Computed values

GGA-PBEsol predicts that ScB2N3 in P3m1 has a calculated density of 3.648 g/cm^3, an average nearest-neighbor distance ⟨d_NN⟩ of 1.634 Å, a unit-cell edge length a of 2.796 Å, a lattice parameter c of 14.60 Å and a mean bond length between the Sc site and its 4 nearest neighbours of 1.986 Å.

GGA-PBE gives ordered Cd0.8Zn0.2O in I4/mmm, no. 139 a calculated density of 7.637 g/cm^3, an average nearest-neighbor distance ⟨d_NN⟩ of 2.255 Å, a unit-cell edge length a of 3.334 Å, a lattice parameter c of 23.27 Å and a mean bond length between the Cd site and its 6 nearest neighbours of 2.364 Å.

GGA-PBE predicts that YBi2O4Br in P4/mmm has a calculated density of 7.541 g/cm^3, an average nearest-neighbor distance ⟨d_NN⟩ of 2.431 Å, a unit-cell edge length a of 3.913 Å, a lattice parameter c of 9.356 Å and a mean bond length between the Y site and its 8 nearest neighbours of 2.396 Å. In the lab, YBi2O4Br (P4/mmm) shows a = 3.868, c = 9.144 Å (diffraction).

GGA-PBE gives In1 Nb1 O6 Sr2 in Fm-3m, no. 225 a calculated density of 5.666 g/cm^3, an average nearest-neighbor distance ⟨d_NN⟩ of 2.186 Å, a unit-cell edge length a of 8.250 Å and a mean bond length between the In site and its 6 nearest neighbours of 2.142 Å.